Calculated properties

SevenNet-0 (machine-learned potential) gives TiMn2Ga (Fm-3m) an atomic volume of 13.2 A^3/atom. r2SCAN gives Ti2TaMoGe2 (Pmc21) an atomic volume of 16.3 A^3/atom. r2SCAN predicts that Sn2Si2SbPAs2 (C2) has an atomic volume of 25.1 A^3/atom. rVV10 gives C8H6N2O2Se4 (P-1) (+0.8% biaxial strain in the (100) plane) an atomic volume of 13.1 A^3/atom. rev-vdW-DF2 gives Hf2Sn3Se10 (C2/m) (+1.5% biaxial strain in the (001) plane) an atomic volume of 26.4 A^3/atom. r2SCAN+D3(BJ) gives tetragonal IrVGe (P$\bar{4}$2m) an atomic volume of 16.3 A^3/atom. When C38H22 (P21/c) is measured, the volume is 10.64 Å³/atom (173 K, diffraction). rVV10 predicts that monoclinic C$_{38}$H$_{22}$ (P2$_1$/c) has an atomic volume of 10.3 A^3/atom. r2SCAN predicts that tetragonal Ta$_5$V$_3$ (P4/mmm) (under biaxial strain of -1% in the (001) plane) has an atomic volume of 16.2 A^3/atom. r2SCAN gives monoclinic TaCaBa$_2$O$_6$ (C2/m) (under biaxial strain of +0.5% in the (001) plane) an atomic volume of 15.5 A^3/atom. LAK gives Sr2TiRuO6 (Fm-3m) an atomic volume of 12.4 A^3/atom. PBEsol predicts that Al2B2NAs3 (Amm2) has an atomic volume of 15.1 A^3/atom. PBEsol predicts that hexagonal Al$_3$Zr$_2$Hf$_2$ (P6/mmm) (under biaxial strain of +1% in the (0001) plane) has an atomic volume of 19.3 A^3/atom. PBEsol gives tetragonal FeCo$_3$Mn$_4$ (P4/mmm) an atomic volume of 11.0 A^3/atom. PBEsol predicts that tetragonal CoFeNd$_2$O$_6$ (P4/mmm) (under 15 GPa pressure) has an atomic volume of 9.9 A^3/atom. OFR2 predicts that orthorhombic ZrNbB$_2$ (Amm2) has an atomic volume of 12.3 A^3/atom. Experimentally, Ti (P63/mmc) has a volume of 17.66 Å³/atom (diffraction). r2SCAN predicts that cubic Ti (Fd$\bar{3}$m) has an atomic volume of 18.2 A^3/atom.